{"formula": "hexagonal GeRuSc", "sg": "P-62m", "lab value": "a = 6.948 Å (Guinier powder X-ray diffraction)", "xc": "r²SCAN", "volumetric mass density [g/cm³]": 7.512, "average nearest-neighbor distance [Å]": 2.596, "a-axis lattice constant [Å]": 6.951, "c [Å]": 3.465, "average nearest-neighbor distance at the 12-coordinate Ru site [Å]": 2.850}
{"formula": "tetragonal AgAl3As2Se2", "sg": "P-4m2", "xc": "r²SCAN", "remark": "without LO-TO splitting", "maximum zone-center phonon frequency (no LO-TO splitting) [cm-1]": 404}
{"formula": "tetragonal BeCd4S5", "sg": "I-4m2", "xc": "PBEsol+U", "electron effective mass m* [m_0]": 0.16}
{"formula": "rhombohedral AlO3Y", "sg": "R-3", "xc": "PBEsol", "Debye temperature derived from elastic moduli [K]": 564.9}
{"formula": "trigonal B3P2Sb", "sg": "P3m1", "case": "+1% biaxial strain parallel to (0001)", "xc": "r²SCAN", "remark": "without LO-TO splitting", "maximum zone-center phonon frequency (no LO-TO splitting) [cm-1]": 793}
{"formula": "cubic CoMnRhSi", "sg": "F-43m", "xc": "OFR2", "atomic volume [Å³/atom]": 12.0}
{"formula": "MgTa2O6", "sg": "C2/m", "xc": "r²SCAN", "remark": "doubtful", "electron effective mass m* [m_0]": 1.68}
{"formula": "Ba2AlTaO6", "sg": "Fm-3m", "case": "+1.5% uniaxial strain along [001]", "xc": "PBEsol", "strain energy [meV per atom]": 1.521, "uniaxial stress (+ tensile, − compressive) [GPa]": 2.686}
{"formula": "Cu3Au-type MnNi3", "xc": "PET-OMat-S (machine-learned potential)", "remark": "without LO-TO splitting", "maximum zone-center phonon frequency (no LO-TO splitting) [cm-1]": 287}
{"formula": "cubic InPd", "sg": "Pm-3m", "lab value": "a = 3.246 Å (CsCl type)", "xc": "r²SCAN", "a-axis lattice constant [Å]": 3.267, "volumetric mass density [g/cm³]": 10.54, "average nearest-neighbor distance [Å]": 2.829}
{"formula": "cubic RhScTe", "sg": "F-43m", "xc": "PBEsol", "atomic volume [Å³/atom]": 20.1}
{"formula": "trigonal Be3Sb2", "sg": "P-3m1", "xc": "HSE06", "calculated bandgap energy [eV]": 0.00}
{"formula": "trigonal Cd3La2Y", "sg": "P-3m1", "xc": "PET-MAD-S 1.6 (machine-learned potential)", "isotropic shear modulus μ (Hill approximation) [GPa]": 17.18, "Hill-averaged Young's modulus [GPa]": 46.43, "Γ-point frequency of the computational cell's topmost phonon branch [cm-1]": 117.2, "ΔH_mix relative to LaCd (Pm-3m) and YCd (Pm-3m) [meV per atom]": 12, "Poisson's ratio from the Hill-averaged bulk and shear moduli": 0.351, "polycrystalline longitudinal sound velocity [km/s]": 3.324}
{"formula": "hexagonal AlB8Hf2Ta", "sg": "P6/mmm", "case": "constrained to the TaNb2AlB8 lattice", "xc": "PBEsol", "room-temperature resistivity [μΩ-cm]": 11.2}
{"formula": "rhombohedral ordered In0.75Ga0.25Se", "sg": "R3m", "case": "uniaxial [11-20] strain of -0.8%", "xc": "HSE06+D3(BJ)", "atomic volume [Å³/atom]": 26.8}
{"formula": "SrAcAlO4", "sg": "I4mm", "xc": "r2SCAN+D4", "one-third of the trace of the high-frequency dielectric tensor": 3.874, "isotropically averaged refractive index n(λ → ∞)": 1.968, "optical birefringence (extraordinary minus ordinary)": 0.000}
{"formula": "tetragonal CuGeZr2", "sg": "P4/mmm", "case": "constrained to the Ti2CuGe lattice", "xc": "N12", "remark": "without LO-TO splitting", "maximum zone-center phonon frequency (no LO-TO splitting) [cm-1]": 325}
{"formula": "orthorhombic H2IKS", "sg": "Pmma", "xc": "PBEsol", "remark": "without LO-TO splitting", "maximum zone-center phonon frequency (no LO-TO splitting) [cm-1]": 2378}
{"formula": "orthorhombic Ga2IrSc", "sg": "Cmcm", "case": "at p = 1.5 GPa", "xc": "HSE06", "calculated bandgap energy [eV]": 0.00}
{"formula": "tetragonal CN2Nb4", "sg": "I-4m2", "xc": "PBEsol", "bulk modulus K [GPa]": 290}
{"formula": "tetragonal CsRbTe", "sg": "P4/nmm", "case": "-3% biaxial strain parallel to (001)", "xc": "r²SCAN", "atomic volume [Å³/atom]": 54.1}
{"formula": "tetragonal BiO2Y2", "sg": "I4/mmm", "case": "+4.5% strain along the [100] axis, no transverse cell relaxation", "xc": "PBEsol", "remark": "without LO-TO splitting", "maximum zone-center phonon frequency (no LO-TO splitting) [cm-1]": 510}
{"formula": "cubic Cu4InLu", "sg": "F-43m", "case": "+3.6% equibiaxial strain in (001), other strain components zero", "xc": "PBEsol", "lowest ω_opt(Γ) (< 0 if imaginary) [cm-1]": 97.44}
{"formula": "Ca2Al2Se5", "sg": "P-3m1", "xc": "HSE06+D3", "calculated minimum direct energy gap [eV]": 1.707}